In experiments on VIr (Cmmm), the volume is 13.67 Å³/atom (diffraction). We ran DFT (PBEsol) on α-VIr and found that its volume is 13.4 Å³ per atom.
We ran HSE03 on Sc$_{2}$CuIn [No. 123] (at 1 GPa) and found that its volume is 19.7 Å³ per atom.
In the lab, Mg3BN3 (P63/mmc) at ambient pressure shows a volume of 12.46 Å³/atom (diffraction). When Mg$_{3}$BN$_{3}$ [No. 123] (at 4 GPa) is calculated with r2SCANh, the volume is 10.3 Å³ per atom.
When VB (Cmcm) is measured, the volume is 9.16 Å³/atom (295 K, diffraction). We ran vdW-DF3-opt2 on CrB-type VB and found that its volume is 9.0 Å³ per atom.
We ran DFT (r2SCAN) on MgCd3S3Se [P3m1] (at 2 GPa) and found that its volume is 24.7 Å³ per atom.
We ran HISS on MgAlGaSnAs$_{4}$ [No. 82] and found that its volume is 24.8 Å³ per atom.
As measured, unstrained Ca2Ge (P63mc) has a volume of 31.39 Å³/atom (diffraction). When cubic Ca$_{2}$Ge (-1.5% biaxial strain in the (001) plane) is calculated with DFT (r2SCAN), the volume is 30.1 Å³ per atom.
We ran PET-OMAD-S (machine-learned potential) on CaMoS4 [I41/a] and found that its volume is 22.9 Å³ per atom.
When TiCu2Si [F-43m] is calculated with LAK, the volume is 13.4 Å³ per atom.
We ran hybrid DFT (HSE06) on CuAg$_{2}$SbTe$_{4}$ [No. 65] and found that its volume is 25.0 Å³ per atom.
When SnSi$_{5}$ [No. 119] (at 4.5 GPa) is calculated with GFN1-xTB (tight binding), the volume is 22.3 Å³ per atom.
When SrHgSn [P63mc] is calculated with BEEF-vdW, the volume is 31.0 Å³ per atom.
When IrCu$_{7}$ [No. 123] is calculated with DFT (LDA), the volume is 11.4 Å³ per atom.
We ran DFT (PBEsol) on Cd$_{5}$Mg$_{3}$Se$_{4}$Te$_{4}$ [No. 160] and found that its volume is 30.5 Å³ per atom.
We ran r2SCAN+D3(BJ)-ATM+SOC on Sn3Se4Te2 [P3m1] (at 1 GPa) and found that its volume is 27.5 Å³ per atom.
We ran MACE-MPA-0 (machine-learned potential) on LaRhP [No. 109] (-2.4% uniaxial strain along [110]) and found that its volume is 20.3 Å³ per atom.